Computed values

| crystal | symmetry | method | remark | result | lab value |
|---|---|---|---|---|---|
| CoNiCuAl | P4mm | EAM (force field) | doubtful: it relaxed to a cell whose proportions differ from the given one's by over 8% | bulk elastic modulus 101 GPa | - |
| Cu8O3S | P-42m | PBEsol | - | harmonic mean of the directional hole effective masses 0.343 m_0 | - |
| B3 zinc oxide | - | PBE | without LO-TO splitting | highest Γ-point phonon frequency 359 cm^-1 | ZnO (P63mc): highest zone-centre phonon 551.7 cm⁻¹ (single crystal, 10 K, inelastic neutron scattering) |
| SnF2 | P41212 | PBE | doubtful | atomic volume 20.0 Å^3/atom | SnF2 (P212121): volume 18.11 Å³/atom (diffraction) |